First-principles data

* rock-salt LiCl [Fm-3m]: hybrid DFT (HSE06) calculated bandgap energy 7.54 eV [observed: band gap 9.5 eV (NaCl structure, approximate value)]
* GeC₃O₈ [C2]: DFT (r2SCAN) mean atomic volume 8.9 Å^3/atom
* niobium disulfide (NbS₂) [P3̄m1], under biaxial strain of +2% in the (0001) plane: PBE+D3(BJ) length of lattice vector a 3.383 Å, lattice parameter c 5.677 Å, D_calc 4.634 g/cm3, average nearest-neighbour interatomic distance 2.478 Å, shortest Nb nearest-neighbour distance 2.478 Å, longest Nb bond length in the first coordination shell 2.478 Å [observed: NbS2 (P-3m1): a = 3.42, c = 5.938 Å (film, 293 K, synchrotron powder XRD); unstrained NbS2 (rhombohedral, R3m): density 4.4 g/cm³ (298 K)]
* SnSSe [P3m1], P3m1 atomic arrangement with 20% mixed pairs: r2SCAN+D3(BJ) formation energy from the elements -0.50 eV/atom
* wurtzite beryllium oxide [P6₃mc], under biaxial strain of -0.5% in the (0001) plane: DFT (PBEsol) E_strain 0.657 meV/atom, average in-plane stress (tensile positive) -2.679 GPa
* TiSnS₂Se₂, freestanding sheet: BLYP DOS near EF (about ±0.2 eV) 0.173 states/eV per atom
* BaSrZr2O6 [P4/mmm]: DFT (LDA) (remark: doubtful: it includes the strain energy of another functional's geometry) formation energy from the elements -3.85 eV/atom
* Pd₂GeSi [Pmc2₁], +3.6% shear deformation between [001] and [100]: revPBE calculated bandgap energy 0.00 eV
* Al₅InP₆ [P31m]: PET-OMAD-S (machine-learned potential) mean atomic volume 21.2 Å^3/atom
* barium magnesium niobate (Ba₃MgNb₂O₉) [P3̄m1], uniaxial ε_[0001] = -3.6%, ε⊥ = 0: r2SCAN+rVV10 calculated bandgap energy 3.14 eV
* zinc-blende copper(I) iodide: DFT (PBEsol) (remark: without LO-TO splitting) ω_max(Γ) 146 1/cm [observed: highest zone-centre phonon 126 cm⁻¹ (300 K, inelastic neutron scattering)]
* GaAlAs₂ [P3m1], P3m1 atomic arrangement with 17% mixed pairs: DFT (LDA) (remark: doubtful: it includes the strain energy of another functional's geometry) formation energy from the elements -0.40 eV/atom
* ZrHf₅C₆ [C2/m]: DFT (r2SCAN) formation energy from the elements -1.16 eV/atom
* SnGeRhVTe₆, freestanding sheet: DFT (r2SCAN) largest single-site spin moment (m_max) 1.951 μB
* SnGeSi₁₄ [P4̄2m], +1.6% (001) biaxial strain, out-of-plane dimension fixed: DFT (PBE) E_strain 6.188 meV/atom, average in-plane stress (tensile positive) 2.860 GPa
* B19 TiAu [Pmma]: LAK (remark: doubtful: it includes the strain energy of another functional's geometry) formation energy from the elements -0.36 eV/atom
* HfNb₄C₂N₃ [R3m], pressurized to 4 GPa: SevenNet-0 (machine-learned potential) mean atomic volume 11.2 Å^3/atom
* ilmenite-type zinc metasilicate: DFT (r2SCAN) mean atomic volume 9.0 Å^3/atom [observed: ZnSiO3 (C2/c): volume 11.05 Å³/atom (diffraction)]
* AuCuSn₈ [C222], uniaxial strain ∥ [010]: -0.8%: SevenNet-0 (machine-learned potential) mean atomic volume 25.4 Å^3/atom
* Al₄Ga₄P₅As₃ [Cm]: DFT (PBE) D_calc 3.639 g/cm3, average nearest-neighbour interatomic distance 2.404 Å, length of lattice vector a 13.70 Å, length of lattice vector b 7.910 Å, lattice parameter c 6.846 Å, conventional unit-cell parameter β 109.4 deg
* Hf₂Nb₂TiC₅ [I4mm], pressurized to 2 GPa: DFT (PBEsol) mean atomic volume 11.2 Å^3/atom
* Ga4TeSe2S [P3m1]: PET-OMat-S+D3(BJ) (machine-learned potential) bulk modulus B 24 GPa
* InScN2 [P3m1]: MS2 calculated lowest direct bandgap 0.841 eV
* wurtzite gallium nitride [P6₃mc], under biaxial strain of +2% in the (0001) plane: DFT (PBE) εzz (z normal to the (0001) plane) -0.870 %